When Ga2Y3Mg (P4/mmm) is calculated with HSE06 hybrid DFT, the volume is 24.1 Å³/atom.
We ran PET-MAD-S 1.6+D3(BJ) (machine-learned potential) on C8H6Br2N2 (Pca21) and found that its volume is 11.9 Å³/atom.
We ran HSE06 hybrid DFT on Al3B4N6As (R3m) (+1.6% isotropic strain within the (0001) plane) and found that its theoretical band gap is 0.00 eV.
When SnHf3C4 (Pm) is calculated with PET-OMat-S (machine-learned potential), the formation energy is 0.22 eV/atom.
When Li3NbO4 (trilithium niobate) (C2/m) is calculated with DD-RSH-CAM, the theoretical band gap is 5.01 eV.
When ordered Mg0.2Cd0.4Hg0.4Se (I-4m2) (-0.8% isotropic strain within the (001) plane) is calculated with PET-OMAD-S (machine-learned potential), the volume is 27.9 Å³/atom.
When Hg3BeS4 (P-43m) is calculated with r2SCAN meta-GGA, the theoretical smallest direct gap is 0.912 eV.
We ran DFT (PBEsol) on CuLaSb2O7Cl (P4/mmm) and found that its volume is 14.8 Å³/atom.
We ran sX-LDA on AuMgSb (P63/mmc) and found that its theoretical band gap is 0.00 eV.
We ran DFT (PBEsol) on Ta2MnRu3 (P4/mmm) and found that its volume is 14.8 Å³/atom.
When C7H5NS5 (P-1) (under uniaxial strain of -1.5% in the [100] direction, other dimensions fixed) is calculated with r2SCAN+D3(BJ), the hole mass (harmonic mean over directions) is 1.659 m_e, the energy relative to the unstrained cell is 0.603 meV/atom and the uniaxial stress, positive in tension is -0.902 GPa.
When Be2CaNa2F8 (R-3m) is calculated with PET-MAD-S 1.6 (machine-learned potential), the volume is 10.9 Å³/atom.
We ran r2SCAN meta-GGA on InNb2O6 (C2/m) and found that its shortest distance from Nb to its first shell of neighbours is 1.852 Å and its longest distance from Nb to its first shell of neighbours is 2.256 Å.
We ran DFT (PBEsol) on thortveitite-type indium pyrosilicate and found that its mean electron effective mass is 0.35 m_e.
We ran rev-vdW-DF2 on RuBiO3 (Pm-3m) and found that its reflectance at 589 nm is 50.80 %, its refractive index at 589 nm is 1.769, its extinction coefficient at 589 nm is 2.591, its refractive index at 193 nm is 1.661 and its extinction coefficient at 193 nm is 2.306.
We ran r2SCAN meta-GGA on AgBa2B2O6 (C2/m) and found that its density of states within about 0.4 eV of the Fermi level is 0.114 states/eV per atom.
When InScSeTe2 (R-3m) is calculated with DFT-LDA, the density of states within about 0.2 eV of the Fermi level is 0.211 states/eV per atom.
When Ga2Pb (I4/mmm) is calculated with r2SCAN meta-GGA (remark: doubtful: the k-mesh, or the interpolation on it, may be too coarse), the lattice constant a is 3.500 Å and the lattice constant c is 11.22 Å.
When ordered SbGaS0.5Se2.5 (P-3m1) (+1% uniaxial strain parallel to [11-20]) is calculated with PBEsol+D3(BJ), the theoretical band gap is 0.00 eV.
We ran r2SCAN meta-GGA on TaW2Ti4Cu2 (C2/m) and found that its mean distance from the Cu site to its 14 nearest neighbours is 2.904 Å.
When NbTiSc2Ge2 (P-4m2) is calculated with PET-OMAD-S (machine-learned potential), the lowest optical phonon at the zone centre (negative if imaginary) is 118.9 cm⁻¹.
When TaVSi (I4/mmm) (in the unit cell of ZrTaSi) is calculated with r2SCAN meta-GGA, the mean distance to the nearest neighbour is 2.742 Å and the mean distance from the V site to its 5 nearest neighbours is 2.755 Å.
We ran PBEsol+DMFT on Mo2La2C3 (C2/m) (+1.5% isotropic strain within the (100) plane) and found that its largest lasting moment of a d shell in the paramagnet is 0.069 μB, its largest instantaneous moment of a d shell is 1.737 μB and its mass enhancement of the quasiparticles is 1.057.
We ran revTPSS on ScSrBa2O6 (Fm-3m) and found that its density of states within about 0.2 eV of the Fermi level is 1.599 states/eV per atom.
When Nb7Co6 (R-3m) (+1% uniaxial strain along [1-100]) is calculated with r2SCAN meta-GGA, the volume is 14.1 Å³/atom.
When CuIrMg2O6 (R3) is calculated with DFT-LDA (remark: doubtful: it includes the strain energy of another functional's geometry), the formation energy is -1.79 eV/atom.
When W2ZrNbC4 (P2/m) (in the unit cell of HfZrW2C4) is calculated with r2SCAN meta-GGA, the density of states within about 0.2 eV of the Fermi level is 0.349 states/eV per atom, the shear modulus (Hill average) is 200.3 GPa, the Young's modulus (Hill average) is 490.2 GPa, the Poisson's ratio (Hill average) is 0.224, the longitudinal speed of sound in a polycrystal is 7.169 km/s and the transverse speed of sound in a polycrystal is 4.277 km/s.
When SnSeO (P31) (+0.5% isotropic strain within the (0001) plane) is calculated with r2SCAN meta-GGA, the lattice constant a is 6.201 Å, the lattice constant c is 6.897 Å, the density is 4.636 g/cm³, the mean distance to the nearest neighbour is 2.147 Å, the shortest distance from Sn to its first shell of neighbours is 1.960 Å and the longest distance from Sn to its first shell of neighbours is 1.977 Å.
When Sn2ZnCa2 (C2/m) is calculated with SevenNet-l3i5 (machine-learned potential), the shear modulus (Hill average) is 14.25 GPa, the Young's modulus (Hill average) is 38.25 GPa, the Poisson's ratio (Hill average) is 0.342, the longitudinal speed of sound in a polycrystal is 3.541 km/s, the transverse speed of sound in a polycrystal is 1.737 km/s and the elastic Debye temperature is 193.8 K.
We ran DFT (PBEsol) on Ga2S3 (digallium trisulfide) (I41md) and found that its volume is 24.3 Å³/atom. Experiment gives Ga2S3 (Cc) a volume of 21.34 Å³/atom (294 K, diffraction).
We ran rev-vdW-DF2 on CoTeI (P21/m) and found that its volume is 25.3 Å³/atom.
When NbHf2Sb (P4/mmm) is calculated with DFT (PBEsol), the volume is 20.0 Å³/atom.